Computed values

When Li2Te (Fm-3m) is measured, the volume is 22.93 Å³/atom (diffraction).
Task: estimate the rSCAN result for antifluorite Li2Te (Fm-3m).
Answer: V/N 23.2 Å³/atom

In experiments on GaAl3O6 (alloy, R-3c), the band gap is 7.88 eV (film, XPS energy-loss onset).
Task: estimate the PBE result for GaAl3O6 (R-3).
Answer: computed lowest direct band-gap energy E_dir 4.731 eV